compound	space group	method	result	measured
ZrNbGa6	P4/mmm	DFT (PBEsol)	crystallographic density Dx 7.76 g/cc; DOS at the Fermi level 0.18 per eV per atom	-
cubic antiperovskite Mg3SbN	-	r²SCAN+rVV10	computed band gap Eg 1.22 eV	Mg3SbN (Pm-3m): smallest direct gap 1.3 eV (film, 295 K, optical absorption onset)
CaNiAsH2	Immm	DFT (r2SCAN)	crystallographic density Dx 4.71 g/cc; formation energy ΔEcp relative to the most competing phases 90 meV atom⁻¹; cohesive energy of the solid 3.38 eV atom⁻¹; DOS at the Fermi level 0.29 per eV per atom	-
MoO2Cl2	Cc	r²SCAN+D4	heat of formation -1.66 eV atom⁻¹	MoO2Cl2 (phase not stated): formation enthalpy -173 kcal/mol
copper aluminum tin phosphide CuAlSn2P4	I-4	hybrid DFT (HSE06)	heat of formation -0.27 eV atom⁻¹	-
MgHg2TeO6	R-3	hybrid DFT (HSE06)	computed band gap Eg 2.07 eV	-
NaBiF6	R-3	DFT (r2SCAN)	εs 4.2	-
cesium lead bismuth telluride Cs2PbBi2Te5	R3m	r²SCAN, of the electrons alone, at long wavelengths	refractive index anisotropy (Δn) 1.039; refractive index 3.349	-
VO2F	Cc	r²SCAN+rVV10	phonon frequency ω of the strongest Raman-active mode with ω > 50 cm⁻¹ 178 cm^-1; absolute Raman efficiency of the dominant line at wavenumbers greater than 50 cm⁻¹ 7385.6 10⁻⁹ per cm and steradian; combined scattering efficiency of all Raman peaks above 50 cm⁻¹ (longitudinal optical phonons omitted) 18833.1 10⁻⁹ per cm and steradian; area of the strongest Raman peak normalized to the total area above 50 cm⁻¹ (LO phonons omitted) 39 %; frequency of the highest optical mode at q = 0 neglecting LO–TO splitting 1040 cm^-1	-
CdAlSbTe	Pmn2_1	DFT (r2SCAN)	ε∞ (r2SCAN) 8.89	-
scheelite-type YAsO4	I41/a	evGW0 from r²SCAN	Eg^dir (evGW₀) 7.39 eV	-
ordered BaHf0.5Zr0.5O3	Fm-3m	DFT (r2SCAN)	cell volume per atom 14.7 Å³ per atom	-